With r2SCAN, we obtain for Ca3BeO4 (I-42m, tetragonal) a calculated minimum direct band gap of 4.437 eV.

Experiment gives Pt3Zn (Pm-3m) a volume of 14.75 Å³/atom (diffraction). Calculations on Cu3Au-type Pt3Zn with MACE-MPA-0 (machine-learned potential) yield an average volume per atom of 15.1 Å³ per atom.

Calculations on HfSnSe2Te2 (P-3m1) (-2.4% uniaxial strain along [0001]) with r2SCAN yield a density of states N(E) averaged over approximately E_F ± 0.2 eV of 0.135 states/eV per atom.

With PBEsol, we obtain for InCuAgSc (F-43m, cubic) (+2% (001) biaxial strain) an average volume per atom of 17.5 Å³ per atom.

With r2SCAN, we obtain for Ni3Ba (R-3m, rhombohedral) (-1% strain applied along the [0001] axis) a lowest zone-center optical phonon frequency (negative if imaginary) of 46.02 cm⁻¹.

Calculations on RhPdFeGe (F-43m, cubic) with MS-PBEl yield a density of states N(E) averaged over approximately E_F ± 0.2 eV of 0.803 states/eV per atom, a mean magnitude of the group velocity on the Fermi surface of 3.136 10⁵ m/s, a spin polarization around the Fermi energy of -31.75 % and a highest spin moment of any atom of 3.074 μ_B.

Experiment gives ZnMgO2 (alloy, P63mc) a band gap of 4.5 eV (film). Calculations on ZnMgO2 (P3m1, trigonal) (+1% (0001) biaxial strain) with HSE06 yield a calculated minimum direct band gap of 3.351 eV.

With r2SCAN, we obtain for Sn4RuP4 (P1, triclinic) a m_h* (harmonic average over directions) of 1.002 m₀.